DFT results

At the PBEsol on HSE06 bands with spin–orbit coupling level, Al$_2$SrC$_2$ (space group P$\bar{3}$m1, No. 164) (+1.6% biaxial strain in the (0001) plane) shows an electron mobility averaged over all directions at 300 K of 191.7 cm²/(V s), a 300 K electron mobility averaged within the strain plane of 239.9 cm²/(V s), a μ$_e$ at 300 K (⊥ strained plane) of 95.29 cm²/(V s), a hole mobility at 300 K averaged over x, y and z of 60.10 cm²/(V s), an average μ$_h$ in the strain plane at 300 K of 72.22 cm²/(V s) and a p-type carrier mobility at 300 K, perpendicular to the plane of applied strain of 35.88 cm²/(V s).
According to PBEsol on HSE06 bands with spin–orbit coupling, CuPt-ordered GaAlAs2 (space group R3m) (+0.75% biaxial strain in the (0001) plane) has an electron mobility averaged over all directions at 300 K of 3883 cm²/(V s), a 300 K electron mobility averaged within the strain plane of 4350 cm²/(V s), a μ$_e$ at 300 K (⊥ strained plane) of 2948 cm²/(V s), a hole mobility at 300 K averaged over x, y and z of 286.4 cm²/(V s), an average μ$_h$ in the strain plane at 300 K of 171.0 cm²/(V s) and a p-type carrier mobility at 300 K, perpendicular to the plane of applied strain of 517.3 cm²/(V s).
At the PBEsol on HSE06 bands with spin–orbit coupling level, Sc2InGaN4 (space group Cmmm) shows an electron mobility averaged over all directions at 300 K of 1401 cm²/(V s), a 300 K electron mobility averaged within the strain plane of 1318 cm²/(V s) and a μ$_e$ at 300 K (⊥ strained plane) of 1567 cm²/(V s).
According to PBEsol on HSE06 bands with spin–orbit coupling, ordered In$_{0.5}$Al$_{0.5}$P$_{0.5}$As$_{0.5}$ (space group Pmm2, No. 25) has an electron mobility averaged over all directions at 300 K of 409.2 cm²/(V s), a 300 K electron mobility averaged within the strain plane of 441.1 cm²/(V s), a μ$_e$ at 300 K (⊥ strained plane) of 345.6 cm²/(V s), a hole mobility at 300 K averaged over x, y and z of 287.4 cm²/(V s), an average μ$_h$ in the strain plane at 300 K of 399.9 cm²/(V s) and a p-type carrier mobility at 300 K, perpendicular to the plane of applied strain of 62.38 cm²/(V s).
At the PBEsol on HSE06 bands with spin–orbit coupling level, CdLiSb (space group P6$_3$mc, No. 186) shows an electron mobility averaged over all directions at 300 K of 3559 cm²/(V s), a μ$_e$ in the basal plane at 300 K of 2928 cm²/(V s), a μ$_e$ along c at 300 K of 4823 cm²/(V s), a hole mobility at 300 K averaged over x, y and z of 517.0 cm²/(V s), a hole mobility in the ab plane at 300 K of 241.3 cm²/(V s) and a mobility of holes in the c direction at 300 K of 1068 cm²/(V s).
According to PBEsol on HSE06 bands with spin–orbit coupling, GaS (space group R3m) (+3% biaxial strain in the (0001) plane) has an electron mobility averaged over all directions at 300 K of 457.4 cm²/(V s), a 300 K electron mobility averaged within the strain plane of 474.8 cm²/(V s), a μ$_e$ at 300 K (⊥ strained plane) of 422.7 cm²/(V s), a hole mobility at 300 K averaged over x, y and z of 81.60 cm²/(V s), an average μ$_h$ in the strain plane at 300 K of 31.66 cm²/(V s) and a p-type carrier mobility at 300 K, perpendicular to the plane of applied strain of 181.5 cm²/(V s). When GaS (P63/mmc) is measured, the electron mobility is 25 cm²/(V s) (single crystal, 298 K, Hall mobility, n-type, under illumination, photo-Hall effect). When unstrained GaS (P63/mmc) is measured, the hole mobility is 80 cm²/(V s) (295 K).
According to PBEsol on HSE06 bands with spin–orbit coupling, half-Heusler ZrPdGe (space group F-43m) has an electron mobility averaged over all directions at 300 K of 159.6 cm²/(V s) and a hole mobility at 300 K averaged over x, y and z of 150.5 cm²/(V s).
At the PBEsol on HSE06 bands with spin–orbit coupling level, Zn$_2$MgO$_3$ (space group I4/mmm, No. 139) (+0.75% biaxial strain in the (001) plane) shows an electron mobility averaged over all directions at 300 K of 302.0 cm²/(V s), a 300 K electron mobility averaged within the strain plane of 300.8 cm²/(V s) and a μ$_e$ at 300 K (⊥ strained plane) of 304.3 cm²/(V s).
At the PBEsol on HSE06 bands with spin–orbit coupling level, ordered In$_{0.5}$Al$_{0.5}$N (space group R$\bar{3}$m, No. 166) shows an electron mobility averaged over all directions at 300 K of 1128 cm²/(V s), a μ$_e$ in the basal plane at 300 K of 1083 cm²/(V s), a μ$_e$ along c at 300 K of 1218 cm²/(V s), a 300 K electron mobility averaged within the strain plane of 1150 cm²/(V s), a μ$_e$ at 300 K (⊥ strained plane) of 1083 cm²/(V s) and a hole mobility at 300 K averaged over x, y and z of 74.88 cm²/(V s).
According to PBEsol on HSE06 bands with spin–orbit coupling, cubic AlN (space group F$\bar{4}$3m, No. 216) (-1% biaxial strain in the (001) plane) has an electron mobility averaged over all directions at 300 K of 673.7 cm²/(V s), a 300 K electron mobility averaged within the strain plane of 634.3 cm²/(V s), a μ$_e$ at 300 K (⊥ strained plane) of 752.5 cm²/(V s), a hole mobility at 300 K averaged over x, y and z of 35.19 cm²/(V s), an average μ$_h$ in the strain plane at 300 K of 39.28 cm²/(V s) and a p-type carrier mobility at 300 K, perpendicular to the plane of applied strain of 27.00 cm²/(V s). As measured, unstrained AlN (P63mc) has an electron mobility of 426 cm²/(V s). As measured, unstrained AlN (wurtzite, P63mc) has a hole mobility of 14 cm²/(V s) (highest value).
According to PBEsol on HSE06 bands with spin–orbit coupling, wurtzite BeS (+0.75% biaxial strain in the (11-20) plane) (remark: doubtful) has an electron mobility averaged over all directions at 300 K of 495.2 cm²/(V s), a 300 K electron mobility averaged within the strain plane of 533.6 cm²/(V s) and a μ$_e$ at 300 K (⊥ strained plane) of 418.5 cm²/(V s).
At the PBEsol on HSE06 bands with spin–orbit coupling level, AlB$_2$N$_3$ (space group Cm, No. 8) shows an electron mobility averaged over all directions at 300 K of 96.68 cm²/(V s).